First-principles data

| compound | space group | functional | formation energy [eV per atom] | expt. |
|---|---|---|---|---|
| ScTi5NbN7 | R-3m, no. 166 | DFT-PBEsol | -1.87 | - |
| Li6MgTe4 | Fd-3m, no. 227 | r²SCAN+rVV10 | -1.14 | - |
| spinel ZnSc2Se4 | - | r²SCAN+rVV10 | -1.63 | - |
| MgB3O3(OH)5·5H2O | P-1, no. 2 | r²SCAN+rVV10 | -1.59 | - |
| ScTa3O9 | Pmc21, no. 26 | DFT-r2SCAN | -3.24 | - |
| KW5ReAsTe7 | Pm | DFT-r2SCAN | -0.14 | - |
| Na5O2(OH) | Cmc21, no. 36 | r²SCAN+rVV10 | -1.38 | - |
| MgAl2Te4 | R-3m | rev-vdW-DF2 | -0.54 | - |
| Ac3S4 | I-43d | DFT-r2SCAN | -2.43 | - |
| RbOs(PO4)2 | C2/m, no. 12 | DFT-r2SCAN | -2.01 | - |
| CaNi4Ga | Cmmm | DFT-r2SCAN | -0.28 | - |
| V2OsB2 | Pmmn | DFT-r2SCAN | -0.70 | - |
| Be7Al2P2S4Cl6 | C222, no. 21 | r²SCAN+rVV10 | -1.25 | - |
| 1T-GeS2 | P-3m1 | r²SCAN+D4 | -0.28 | GeS2 (P21/c): formation enthalpy = -125 kJ/mol (at 298 K, by fluorine bomb calorimetry) |
| triclinic copper tungstate | - | DFT-r2SCAN | -1.79 | formation enthalpy = -1105 kJ/mol (298 K) |
| Ta9S | P4/nmm, no. 129 | DFT-r2SCAN | -0.21 | - |
| NiAu26HgTl14As4P24 | Pm, no. 6 | DFT-r2SCAN | -0.16 | - |
| KTbS2 | R-3m, no. 166 | B3LYP | -2.18 | - |
| monoclinic yttrium oxytungstate | - | DFT-r2SCAN | -3.32 | formation enthalpy = -2929 kJ/mol |
| Ta4Nb3Te14 | C2/m, no. 12 | r²SCAN+rVV10 | -0.48 | - |
| PbPr3Mn4O12 | Pm, no. 6 | DFT-r2SCAN | -2.65 | - |
| HfGe2 | Pmmn | DFT-r2SCAN | -0.39 | - |
| MgAl4GeN6 | P21, no. 4 | DFT-r2SCAN | -1.32 | - |
| Co2Ni | P-3m1, no. 164 | DFT-r2SCAN | 0.02 | - |
| MgNiGa | P4/nmm, no. 129 | DFT-r2SCAN | -0.28 | - |
| PbMg38O39 | I4/m, no. 87 | DFT-r2SCAN | -2.90 | - |
| Co3RuPd2 | P4/mmm, no. 123 | DFT-r2SCAN | 0.13 | - |
| manganese uranate | Cmmm, no. 65 | r²SCAN+U | -2.99 | - |
| CsK3LaBi3S8 | R32, no. 155 | DFT-r2SCAN | -1.22 | - |
| calcium thioaluminate | R-3m, no. 166 | rev-vdW-DF2 | -1.41 | - |
| CsRh10Al8Te2 | P4/mmm, no. 123 | DFT-r2SCAN | -1.03 | - |
| GdSn2TaV8O28 | P21/c | DFT-r2SCAN | -2.55 | - |